crystal, symmetry, case, experiment, functional, remark, calculated band gap [eV]
V3PO7, R3m, "(11-20) surface, 12.0 Å film", -, HISS, -, 3.84
RuWTa4, -, "film with its surfaces parallel to the (110) planes, roughly 9 angstroms thick", -, HSE12s, -, 0.00
CsRbNaAs, P63mc, -, -, WC, -, 0.17
MnSbS2Cl, "Pnma, orthorhombic", -, -, sX-LDA, not the ground state, 2.07
orthorhombic lanthanum titanium trioxide(100), -, film thickness 11.2 Å, "bulk LaTiO3 (orthorhombic perovskite, Pnma): band gap 0.2 eV (Mott gap)", PBEsol, -, 0.00
WSSe, "Pmma, orthorhombic", "free-standing 2D crystal, layer count 4", "WSSe (P3m1): optical gap 1.9 eV (film, 1 layer, 0 K, photoluminescence)", rev-vdW-DF2, -, 1.04
InPtMg, "F-43m, cubic", -, -, HSE06, -, 0.00
ZnPd2Ba6(11-20), "P-31m, trigonal", film thickness 7.9 Å, -, HSE06, -, 0.00